Calculated properties

MgAgAs-type HfNiSn by optB88-vdW -> B$_0$ 130 GPa
AlB2-type ZrB$_2$ by rVV10 -> B$_0$ 235 GPa [expt.: bulk modulus 218 GPa]
EuF$_2$ [Fm-3m] by GGA-PBE -> B$_0$ 66 GPa [expt.: bulk modulus 64.4 GPa (fluorite, single crystal, 300 K, adiabatic, from single-crystal constants, ultrasonic pulse)]
Co$_3$Al$_2$Si$_3$O$_{12}$ [Ia-3d] by vdW-DF2 -> B$_0$ 156 GPa
hcp Hf [P63/mmc] by r2SCAN, Reuss's bound at 300 K -> B$_0$ 109 GPa [expt.: bulk modulus 109 GPa]
L12 FeNi$_3$ [Pm-3m] by HSEsol -> B$_0$ 201 GPa
cubic BaZrO3 [Pm-3m] by optB88-vdW -> B$_0$ 157 GPa
wurtzite CdS [P6$_3$mc] by optB88-vdW -> B$_0$ 56 GPa [expt.: bulk modulus 59 GPa (hexagonal, 293 K, polycrystal average from single-crystal data)]